Calculated properties

Task: estimate the PW91 result for a free-standing 2D crystal of MgCdHg₂Br₈.
Answer: calculated energy band gap 2.09 eV

Task: estimate the GLLB-SC result for the (10-10) surface of Sc2AlN3 in P-3m1 (8.0 Å film).
Answer: calculated energy band gap 2.15 eV

Task: estimate the PBE0 result for wurtzite cadmium sulphide.
Answer: calculated energy band gap 2.85 eV
In experiments on CdS (P63mc), the band gap is 2.4 eV (bulk).

Q: What does HSE06@PBE give for orthorhombic tantala in Pmmn, No. 59?
A: The calculated energy band gap is 4.07 eV.
As measured, Ta2O5 (phase not stated) has a band gap of 4.2 eV (300 K).

Q: What does WC give for the (0001) surface plane of trigonal tellurium in P3₁21, No. 152 (slab thickness = 10.0 Å)?
A: The calculated energy band gap is 0.00 eV.
Measurements on bulk Te (P3121) find a band gap of 0.33 eV.

Task: estimate the optB88-vdW result for orthorhombic germanium monoselenide.
Answer: calculated energy band gap 0.68 eV
In the lab, it shows a band gap of 1.13 eV (single crystal, room-temperature absorption).

Q: What does HSE06@PBE give for monoclinic MgCd₂SeTe₂ in Cm, No. 8?
A: The calculated energy band gap is 1.77 eV.

Q: What does HSE06@PBE give for a free-standing 2D crystal of monoclinic Sn₂PtS₃Se₃ in Cm, No. 8 (thickness of 2 layers)?
A: The calculated energy band gap is 1.64 eV.

Task: estimate the PBE0@PBE result for ferroelectric LiTaO3 in R3c.
Answer: calculated energy band gap 6.33 eV
Measurements on it find a band gap of 4.71 eV (UV absorption edge).

Q: What does DFT-r2SCAN give for monoclinic In₆Te₅S in Cm, No. 8?
A: The calculated energy band gap is 0.57 eV.

Q: What does DFT-PBEsol give for monoclinic InAl₃As₄ in Cm, No. 8?
A: The calculated energy band gap is 1.19 eV.

Q: What does DFT (LDA) give for Sn2SSe in R-3m?
A: The calculated energy band gap is 0.00 eV.

Task: estimate the DFT-PBE result for the (110) surface of NbNiSi in F-43m (6.0 Å film).
Answer: calculated energy band gap 0.00 eV

Q: What does PBE+D3(BJ) give for a free-standing 2D crystal of 3R-tungsten disulphide in R3m, No. 160 (thickness of 4 layers)?
A: The calculated energy band gap is 1.04 eV.
Measurements on WS2 (R3m) find an optical gap of 2.0 eV (nanostructure, 1 layer, 295 K, photoluminescence).

Q: What does DFT-HSE06 give for a film, in (010) orientation, of silicon dioxide (thickness of about 9 Å, with substitution of the outermost O by Se)?
A: The calculated energy band gap is 1.73 eV.

Q: What does HSE06@PBE give for hexagonal Hg₃AsSe₃SI in P6₃mc, No. 186?
A: The calculated energy band gap is 2.07 eV.

Task: estimate the HSE06@PBE result for the (110) surface plane of tetragonal Cs₃BrI₂ in P4/mmm, No. 123 (slab thickness = 12.5 Å).
Answer: calculated energy band gap 4.59 eV

Task: estimate the LDA+U result for the (100) surface plane of monoclinic Na₂LiCo₃O₆ in C2/m, No. 12 (slab thickness = 12.6 Å).
Answer: calculated energy band gap 1.55 eV

Q: What does DFT-PBEsol give for cubic Mg₂CdPr in Fm3̄m, No. 225?
A: The calculated energy band gap is 0.00 eV.

Task: estimate the vdW-DF2 result for orthorhombic Ru₃RhCo₂Al₆ in Cmmm, No. 65.
Answer: calculated energy band gap 0.00 eV

Q: What does DFT-HSE06 give for monoclinic In₂PAs in Cm, No. 8?
A: The calculated energy band gap is 0.60 eV.

Q: What does DFT-PBEsol give for tetragonal Al₅P₃Sb₂ in I4̄m2, No. 119?
A: The calculated energy band gap is 0.80 eV.

Task: estimate the DFT-PBEsol result for a free-standing 2D crystal of Mo₂Re₂SeS₇.
Answer: calculated energy band gap 0.00 eV

Q: What does vdW-DF give for trigonal palladium thiophosphate in P3̄m1, No. 164?
A: The calculated energy band gap is 1.41 eV.
In the lab, it shows a band gap of 2.0 eV (trigonal layered kagome, single crystal, optical transmittance).

Q: What does HSE06@PBE give for the (100) surface plane of orthorhombic MgZn₄S₅ in Imm2, No. 44 (slab thickness = 5.7 Å)?
A: The calculated energy band gap is 3.73 eV.

Task: estimate the DFT-PBE result for rhombohedral Cd₅SeTe₄ in R3m, No. 160.
Answer: calculated energy band gap 0.34 eV
When Cd5SeTe4 (alloy, F-43m) is measured, the band gap is 1.43 eV (photoluminescence).

Q: What does DFT-PBE give for rhombohedral SrCaBr₂Cl₂ in R3m, No. 160?
A: The calculated energy band gap is 4.57 eV.

Q: What does HSE06@PBE give for trigonal Si₃H in P3̄m1, No. 164?
A: The calculated energy band gap is 1.49 eV.

Task: estimate the DFT (LDA) result for AgReO4 in I41/a.
Answer: calculated energy band gap 1.74 eV

Task: estimate the DFT-PBEsol result for monoclinic Sn₂Ge₂Se₃Te in Pm, No. 6 (remark: doubtful: the k-points may have missed a band edge, or a crossing of bands).
Answer: calculated energy band gap 0.34 eV

Q: What does DFT-PBEsol give for LaScSb in I4/mmm?
A: The calculated energy band gap is 0.00 eV.

Q: What does PBE+D3 give for the (110) surface plane of tetragonal CsKF₂ in P4/mmm, No. 123 (slab thickness = 8.8 Å) (remark: doubtful)?
A: The calculated energy band gap is 5.03 eV.